Simulation summary

[SG4] MgZnSe2 (Pmn21): energy relative to the Pmc21 order = -0.176 meV/atom
[HSE] Cs2ScBr5 (P4/mmm), on the lattice of Cs2ScCl5: computed smallest direct gap = 4.073 eV, shear modulus (Hill average) = 8.98 GPa, Young's modulus (Hill average) = 23.30 GPa, elastic constant C11 = 29.66 GPa, elastic constant C12 = 5.26 GPa, elastic constant C13 = 12.28 GPa
[LAK] Al8Fe4La (I4/mmm), moments aligned ferromagnetically: density of states within about 0.4 eV of the Fermi level = 0.484 states/eV per atom, spin polarisation near the Fermi level = -39.14 %, largest spin moment on one atom = 2.463 μB
[GGA-PBEsol] RbPH (P1) (remark: without LO-TO splitting): highest zone-center phonon frequency = 2091 cm-1
[GGA-PBEsol] BiScS3 (R3c): volume = 23.3 Å³/atom
[r2SCAN+D3(BJ)] C14H8S2 (P21/c), at 8 GPa: hole mass (harmonic mean over directions) = 1.216 m_e
[HSE06+D3(BJ)] C4H6N4O3Se2 (P-1), -1.6% biaxial strain in the (100) plane: computed band gap = 4.26 eV
[rVV10] C20H16Br2 (P-1), (001)-plane biaxial strain: +1.6%: hole mass (harmonic mean over directions) = 3.923 m_e, energy relative to the unstrained cell = 0.316 meV/atom, mean in-plane stress, positive in tension = 0.317 GPa
[HSE] NbLaBa2O6 (C2/m), +3% [010] uniaxial strain: longest distance from Nb to its first shell of neighbours = 2.005 Å, mean transverse strain = -0.819 %
[r²SCAN] Cu3NiO6 (Cmmm): net magnetic moment = 0.41 μB/atom
[HSE06+D3(BJ)] Pt2Hf2S6TeSe (P1), at the lattice parameters of Ti2Pt2S6TeSe: computed smallest direct gap = 1.129 eV
[MACE-MPA-0 (machine-learned potential)] CuCoRh4Ru2 (C222): lowest optical phonon at the zone centre (negative if imaginary) = 97.72 cm⁻¹
[SCAN+rVV10] Fe2Pt7 (Fmmm): net magnetic moment = 0.98 μB/atom
[HSE] Al4B3P3As4 (R3m), -0.75% [0001] uniaxial strain: computed band gap = 1.27 eV
[r²SCAN] TiZrMg2O6 (R3): mean electron effective mass = 4.71 m_e
[BEEF-vdW] Fe3Pb4O8I (P4/mmm), under 3 GPa: volume = 15.4 Å³/atom
[GGA-PBEsol] La2AsSe (Pmmn): computed band gap = 0.00 eV
[HSE] CeRbS2 (R-3m): net magnetic moment = 0.25 μB/atom
[PET-OMAD-S (machine-learned potential)] Mg4Sn3S7 (Imm2): lowest optical phonon at the zone centre (negative if imaginary) = 44.10 cm⁻¹
[GGA-PBEsol] Bi2O2ClBr, sheet, isotropic in-plane strain of +1%: lowest optical phonon at the zone centre (negative if imaginary) = 61.66 cm⁻¹
[HSE] Ti2NbSSe5 (P3m1): density of states within about 0.2 eV of the Fermi level = 0.281 states/eV per atom
[r²SCAN] A15 SnV3, -2.4% [111] uniaxial strain: volume = 15.0 Å³/atom; vs measured: unstrained SnV3 (Pm-3n): volume 15.35 Å³/atom (diffraction)
[r²SCAN] Co3Cr (Pm-3m): volume = 10.2 Å³/atom
[HSE] BiCu3S4 (P-43m) (remark: doubtful: it includes the strain energy of another functional's geometry): formation energy = -0.21 eV/atom